chalcopyrite CuTlS2 by DFT-PBEsol => ΔHf -0.25 eV per atom [experiment: formation enthalpy = -93.59 kJ/mol (298 K, EMF with Cu4RbCl3I2 solid electrolyte)]
half-Heusler TiPdGe by optB88-vdW => ΔHf -0.59 eV per atom
ScAgS2 (space group P3m1, No. 156) by DFT-PBEsol => ΔHf -1.26 eV per atom
Ti2ScN (space group P63/mmc, No. 194) by DFT-r2SCAN => ΔHf -0.97 eV per atom